Computed values

Formula  Space group  Theory  Volume [Å³/atom]  experiment
Sc<sub>3</sub>TiRh<sub>4</sub>BiTe<sub>3</sub>  P-43m  r²SCAN+rVV10  20.3  -
Na<sub>2</sub>HfGeO<sub>5</sub>  P2<sub>1</sub>2<sub>1</sub>2<sub>1</sub>  r²SCAN+rVV10  12.9  -
KHf<sub>2</sub>GeTe<sub>2</sub>  P-3m1  r²SCAN+rVV10  26.4  -
PbIn<sub>16</sub>Se<sub>7</sub>S<sub>16</sub>  C2  HSEsol  30.0  -
Hf2Ni2InSb  I-42d  DFT (r2SCAN)  18.7  -
GaSbS3  Cmc21  rev-vdW-DF2  24.4  -
MgCr5S8  I-4m2  DFT (r2SCAN)  18.4  -
FeNiPt  Cmmm  DFT (r2SCAN)  12.8  -
FeCoSb  F-43m  DFT (r2SCAN)  16.1  -
LaNbO<sub>4</sub>  Pnma  r²SCAN+rVV10  13.8  LaNbO4 (C2/c): volume = 13.95 Å³/atom (diffraction)
Sc10RuRhPd6CuHg  P4mm  DFT (r2SCAN)  17.8  -
Ni2Pd3Te5Se5  Cm  r²SCAN+rVV10  21.2  -
Ti<sub>2</sub>TaO<sub>6</sub>  P4<sub>2</sub>/mnm  DFT (r2SCAN)  11.0  -
scheelite-type CaMoO<sub>4</sub>  -  hybrid DFT (HSE06)  13.1  volume = 12.98 Å³/atom (diffraction)
Y7Cu16TaO32  C2  r²SCANh  10.6  -
Nb<sub>2</sub>PSe<sub>2</sub>  P2<sub>1</sub>/m  DFT (r2SCAN)  19.9  -